{"compound": "WLi3O3N", "space_group": "Pmn21", "method": "DFT (r2SCAN)", "volume [Å³/atom]": 11}
{"compound": "TaCsF6", "space_group": "Ia-3", "method": "DFT (r2SCAN)", "ρ_calc [g/cm3]": 4.35, "energy above the convex hull of competing phases [meV atom⁻¹]": 16, "atomization energy per atom [eV atom⁻¹]": 5.26}
{"compound": "FeZrS", "space_group": "F-43m", "method": "DFT (r2SCAN)", "remark": "without LO-TO splitting", "highest Γ-point phonon frequency [cm⁻¹]": 278}
{"compound": "Ta2SrCs2O7", "space_group": "P-1", "method": "DFT (r2SCAN)", "formation enthalpy [eV atom⁻¹]": -2.8}
{"compound": "AlAg2Zr2", "space_group": "I4/mmm", "method": "DFT (r2SCAN)", "spectral width of the hyperbolic region [eV]": 0.00, "C*_ab": 4, "perceptual lightness L*": 77, "a* value": 2, "CIELAB b*": -3, "lowest principal plasma energy [eV]": 3.36}
{"compound": "WCaO4", "space_group": "P2/c", "method": "DFT (r2SCAN)", "computed band gap [eV]": 3.9}
{"compound": "MoNbNaO6", "space_group": "R3", "method": "r²SCAN with independent particles and HSE06's gap, at 589 nm", "Δn at 589 nm (for hν < direct E_g)": 0.202, "index of refraction at λ = 589 nm (if hν is below the direct bandgap)": 2.35}
{"compound": "RbLiWO4", "space_group": "I-4", "method": "hybrid DFT (HSE06)", "computed direct gap E_g^dir [eV]": 6.51}
{"compound": "Cs3MgH5", "space_group": "I4/mcm", "method": "r²SCAN+rVV10", "volume [Å³/atom]": 24, "experimental value": "volume = 24.90 Å³/atom (diffraction)"}
{"compound": "Ti2BiAgO6", "space_group": "R3", "method": "at 0 K, r²SCAN", "largest clamped electro-optic coefficient [pm/V]": 26.14, "constant-strain EO figure of merit n³r in the most favorable direction [pm/V]": 443.7, "largest clamped electro-optic figure of merit n³r/ε with ε along the field [pm/V]": 11.75}
{"compound": "KGe5P7", "space_group": "Pmc21", "method": "r²SCAN+rVV10", "ρ_calc [g/cm3]": 3.03, "energy above the convex hull of competing phases [meV atom⁻¹]": 10, "atomization energy per atom [eV atom⁻¹]": 3.68}
{"compound": "ScWO3F3", "space_group": "R3", "method": "DFT (r2SCAN)", "net magnetization [μB/atom]": 0.0}
{"compound": "CuSiPS", "space_group": "Pca21", "method": "hybrid DFT (HSE06)", "computed direct gap E_g^dir [eV]": 2.26}
{"compound": "Mo2In2BaO8", "space_group": "R-3m", "method": "DFT (r2SCAN)", "computed band gap [eV]": 1.4}
{"compound": "Cu3K3P2", "space_group": "R-3m", "system": "temperature: 600, doping: 19", "method": "DFT (r2SCAN)", "conductivity effective mass m*_c for 10¹⁹ cm⁻³ n-type doping at 600 K [mₑ]": 0.47, "Fermi surface complexity factor at an electron concentration of 10¹⁹ cm⁻³ and 600 K": 5.0, "doping-optimised n-type power factor along the most favourable axis at 600 K for a 10 fs scattering time [μW/(cm K²)]": 53.4, "transport effective mass at a hole density of 10¹⁹ cm⁻³ and 600 K [mₑ]": 1.62, "complexity factor at 600 K under 10¹⁹ cm⁻³ hole doping": 2.2, "maximum p-type power factor along the best axis at 600 K (τ = 10 fs) [μW/(cm K²)]": 34.9}
{"compound": "HgSr", "space_group": "Pm-3m", "method": "DFT (r2SCAN)", "volume [Å³/atom]": 31, "experimental value": "volume = 30.93 Å³/atom (diffraction)"}
{"compound": "SrPd", "space_group": "Cmcm", "method": "DFT (r2SCAN)", "spectral width of the hyperbolic region [eV]": 0.00, "C*_ab": 2, "perceptual lightness L*": 72, "a* value": 1, "CIELAB b*": 1, "lowest principal plasma energy [eV]": 1.87}
{"compound": "MgPd5In3Si", "space_group": "R3m", "system": "wavelength: 800, thickness: 10", "method": "PBEsol, for the best-conducting or the mean polarisation", "remark": "above a zero of ε1 at 2.47 eV that is too damped to count", "energy ħω_pl of the lowest plasma resonance (highest-conductivity or mean polarisation) [eV]": 12.03}
{"compound": "Be3Rh6CaB", "space_group": "P-6m2", "method": "DFT-PBE", "net magnetization [μB/atom]": 0.0}
{"compound": "IrTh5Te4", "space_group": "C2/m", "method": "r²SCAN+rVV10", "solar absorption efficiency of a flat surface [%]": 52, "E_p,mid/E_p,max of the three principal plasma energies": 0.78, "mean absorption cross section per unit volume of a small sphere in water at wavelengths from 400 to 700 nm [μm² per μm³]": 17.7}
{"compound": "MgZnSe4C4N4", "space_group": "R3", "method": "DFT (r2SCAN)", "low-frequency dielectric constant": 5}
{"compound": "Ga5Sc3O12", "space_group": "Pm", "method": "DFT (r2SCAN)", "electron effective mass [mₑ]": 0.41}
{"compound": "Ta2NaSe4", "space_group": "Imm2", "method": "DFT (r2SCAN)", "formation enthalpy [eV atom⁻¹]": -1.1}
{"compound": "Sn4AuRb3", "space_group": "Imm2", "method": "r²SCAN+rVV10", "ρ_calc [g/cm3]": 4.96, "energy above the convex hull of competing phases [meV atom⁻¹]": 32, "atomization energy per atom [eV atom⁻¹]": 2.84}
{"compound": "CdK2I2F2", "space_group": "I4/mmm", "method": "r²SCAN+rVV10", "mean refractive index change per unit pressure [10⁻³ per GPa]": 27.18, "largest stress-optical coefficient [per TPa]": 10.08, "largest longitudinal-mode acousto-optic figure of merit [10⁻¹⁵ s³/kg]": 29.1}
{"compound": "ZnAu2Sc", "space_group": "Fm-3m", "method": "DFT (r2SCAN)", "net magnetization [μB/atom]": 0.0}
{"compound": "NiAuZn", "space_group": "P4mm", "method": "DFT (r2SCAN)", "ρ_calc [g/cm3]": 13.01, "energy above the convex hull of competing phases [meV atom⁻¹]": 42, "total density of states (TDOS) at E_F [per eV per atom]": 0.37}
{"compound": "BaPtZn4", "space_group": "P-6m2", "method": "r²SCAN+rVV10", "solar absorption efficiency of a flat surface [%]": 29, "quasi-static Q_LSPR (−ε_1/ε_2) at 633 nm": 0.85, "633 nm reflectivity [%]": 70, "visible light transmittance of a film 10 nm thick [%]": 34, "reflectivity difference ΔR between polarisations at λ = 633 nm [points]": 13, "E_p,mid/E_p,max of the three principal plasma energies": 0.68}
{"compound": "ScSF", "space_group": "C2/m", "method": "hybrid DFT (HSE06)", "computed direct gap E_g^dir [eV]": 2.88}
{"compound": "AlBiBr6", "space_group": "R3", "system": "temperature: 300, bands: hse06, carriers: holes, doping: 19", "method": "phonons at Γ and the response to a field (r²SCAN+rVV10)", "ε_s (AMSET input)": 9.7, "effective polar phonon energy [meV]": 23}
{"compound": "AlCsH5As3O12", "space_group": "Cc", "method": "G₀W₀@r²SCAN", "minimum direct band gap E_g (G0W0 on r2SCAN) [eV]": 7.26, "G₀W₀/r²SCAN gap difference E_g(direct) − E_g(fundamental) [eV]": 0.00}
{"compound": "CdLi2GeTe4", "space_group": "I-4", "method": "r²SCAN+rVV10", "volume [Å³/atom]": 31}